compound & symmetry & experiment & functional & V/N [Å³/atom] \\
\hline
BaPb$_2$P$_2$ & P-3m1, No. 164 & - & r²SCAN & 32 \\
Th$_2$GeTe & R-3m, No. 166 & - & r²SCAN & 30 \\
RuPSe & P2$_1$/c, No. 14 & - & r²SCAN & 17 \\
Na$_2$SiO$_3$ & Cmc2$_1$, No. 36 & volume = 12.58 Å³/atom (diffraction) & HSE06 & 13 \\
SrWO4 & P4/nbm & - & HSE06 & 15 \\
CsGaSiO$_4$ & P6$_3$, No. 173 & - & HSE06 & 17 \\
HgFe$_2$S$_2$ & I4/mmm, No. 139 & - & PBEsol & 19 \\
K$_2$SiTe$_3$ & P-1, No. 2 & - & r²SCAN & 39 \\
TlScTe2 & I4/mcm & - & r2SCAN+rVV10 & 33 \\
TiTeS & P3m1 & - & r2SCAN+D4 & 24 \\
Bi2CdTe4 & R-3m & - & optB86b-vdW & 33 \\
SnSiP & P-3m1 & - & optB86b-vdW & 23 \\